According to GW (G0W0@PBE), VCoSi (F-43m) (ε_biax = +1% in the (001) plane) has a calculated energy gap of 0.8 eV.
According to HSE06@PBE, InAlSb2 (P-4m2) (-1.5% biaxial strain in the (001) plane) has a calculated energy gap of 0.9 eV.
According to rev-vdW-DF2, Ge4STe3 (Pm) has a calculated energy gap of 0.3 eV.
At the DFT (PBEsol) level, wurtzite beryllium telluride (P6_3mc) (ε_biax = -0.75% in the (0001) plane) shows a calculated energy gap of 2.0 eV. Measurements on unstrained BeTe (zinc blende, F-43m) find a band gap of 2.8 eV (300 K, indirect, optical reflection).
According to DFT (PBE), BaZrSb6 (C2/m) (under biaxial strain of +2.4% in the (001) plane, other dimensions fixed) has a calculated energy gap of 0.0 eV.
According to HSE06@PBE, Ba2OTe (R-3m) (ε_biax = +1.5% in the (11-20) plane) has a calculated energy gap of 1.6 eV. When unstrained Ba2OTe (P4/nmm) is measured, the optical gap is 3.0 eV (approximate value).
At the hybrid DFT (HSE06) level, InGaN2 (P3m1) shows a calculated energy gap of 1.6 eV. Experiment gives In0.5Ga0.5N (alloy, wurtzite, P63mc) a band gap of 1.75 eV (film, 295 K, optical absorption).
At the DFT (PBEsol) level, hexagonal gallium phosphide shows a calculated energy gap of 1.2 eV. When GaP (P63mc) is measured, the band gap is 2.19 eV (nanostructure, film, 10 K, photoluminescence excitation).
At the DFT (PBE) level, HfTi2VO8 (P2) (under uniaxial strain of -1% in the [010] direction) shows a calculated energy gap of 0.0 eV.
At the HSE06@PBE level, AlB2P2As (Imm2) (uniaxially strained by -3% along [010], zero transverse strain) shows a calculated energy gap of 1.0 eV.
According to DFT (PBEsol), AgAlSeS (I2_12_12_1) (ε_biax = -1% in the (001) plane) has a calculated energy gap of 1.5 eV.
According to r2SCAN+rVV10, SrCaHfZrO6 (F-43m) has a calculated energy gap of 4.1 eV.
At the hybrid DFT (HSE06) level, lead metavanadate (C2/m) (ε_biax = +0.5% in the (001) plane) shows a calculated energy gap of 3.3 eV. Experiment gives unstrained PbV2O6 (Pnma) a band gap of 2.6 eV.
At the HSE06@PBE level, cesium cadmium bromide (P6_3/mmc) shows a calculated energy gap of 4.0 eV. When it is measured, the optical gap is 4.1 eV (experimental value quoted from earlier work).
At the DFT (LDA) level, Hg4Te3Se (P-43m) (uniaxially strained by +1.6% along [110], zero transverse strain) shows a calculated energy gap of 0.0 eV.
According to DFT (PBE), In5P4Sb (R3m) (under biaxial strain of -3% in the (0001) plane, other dimensions fixed) has a calculated energy gap of 0.0 eV.
According to r2SCAN0, KNaI2 (R-3m) (+1.5% biaxial strain in the (0001) plane) has a calculated energy gap of 5.8 eV.
According to DFT (PBEsol), Ti2TaNbSi8 (Cm) (uniaxially strained by +1% along [001], zero transverse strain) has a calculated energy gap of 0.0 eV.
According to hybrid DFT (HSE06), aluminum tantalate (Pbcn) (ε_biax = +0.5% in the (001) plane) has a calculated energy gap of 4.9 eV.
According to DFT (LDA), L10 AuCu (ε_biax = +1% in the (001) plane) has a calculated energy gap of 0.0 eV.
At the DFT (PBE) level, NaZnCO3F (P-6m2) (at 6 GPa) shows a calculated energy gap of 2.4 eV.
According to HSE06@PBE, BiSbTe3 (Cc) (at 0.5 GPa) has a calculated energy gap of 0.4 eV.
At the GW (G0W0@PBE) level, ScInAl2N4 (P3m1) (ε_biax = -2% in the (10-10) plane) shows a calculated energy gap of 2.6 eV.
At the GW (G0W0@PBE) level, cubic perovskite lead metastannate shows a calculated energy gap of 2.7 eV. Experimentally, PbSnO3 (Fd-3m) has a band gap of 2.8 eV (powder, UV-vis diffuse reflectance).
At the PBE0@PBE level, In2GaAlP4 (I-4) (ε_biax = +1% in the (100) plane) shows a calculated energy gap of 2.8 eV. Experiment gives unstrained Al0.25Ga0.25In0.5P (alloy, F-43m) a band gap of 2.25 eV (disordered alloy, at direct-indirect crossover composition).
At the LAK level, Sr2TiRuO6 (I4/m) (+1.6% biaxial strain in the (001) plane) shows a calculated energy gap of 0.0 eV.
According to HSE06@PBE, wurtzite-derived magnesium germanium nitride (under uniaxial strain of +1.5% in the [001] direction) has a calculated energy gap of 4.1 eV. Experimentally, MgGeN2 (Pna21) has a band gap of 4.28 eV (film, optical transmittance).
According to DFT (PBE), rock-salt hafnium carbide (ε_biax = +3% in the (110) plane) has a calculated energy gap of 0.0 eV.
According to DFT (PBEsol), BST50 (Pmm2) (3 GPa) has a calculated energy gap of 1.8 eV. Experimentally, Ba0.5Sr0.5TiO3 (alloy, Pm-3m) has an optical gap of 3.05 eV (film, spin-coated at 5500 rpm on Si, annealed at 850 C, Tauc plot from reflectance).
According to HSE06@PBE, In2GaAlS6 (R3) has a calculated energy gap of 1.9 eV.
According to HSE06@PBE, SnPb3Se2Te2 (Pm) (remark: doubtful: the step to a band edge, which was taken from another method's bands, may not hold here) has a calculated energy gap of 0.6 eV.
According to DFT (PBEsol), PbTa3C2Ge2 (Cmm2) has a calculated energy gap of 0.0 eV.